First-principles data

| Crystal | Space group | Case | Method | Result | observed |
|---|---|---|---|---|---|
| BaCo2B2 | I4/mmm | - | MACE-MPA-0 (machine-learned potential) | lowest Γ-point phonon frequency excluding acoustic modes (imaginary reported as negative) 87.03 cm-1 | - |
| Fe3Ga | Immm | +1% uniaxial strain parallel to [010] | DFT-r2SCAN | DOS within ~0.2 eV of EF 0.472 states/eV per atom; ⟨vF⟩ 4.736 10⁵ m/s; near-EF spin polarization -33.70 %; maximum atom-resolved spin moment 2.734 Bohr magnetons; E_strained − E_unstrained 0.699 meV per atom; applied uniaxial stress (σ > 0 for tension) 1.826 GPa | unstrained Fe3Ga (Fm-3m): ordered moment = 1.7 μB (for Fe) |